Computed values

When CeScSi (I4/mmm) is calculated with DFT-PBEsol, the lattice parameter along the a axis is 4.172 Å, the unit cell dimension c is 15.58 Å, the ρ$_{calc}$ is 5.223 g/cm³ and the mean distance to the closest neighbouring atom is 2.914 Å. In experiments on it, a = 4.3, c = 15.8 Å (single crystal, single-crystal X-ray photographs).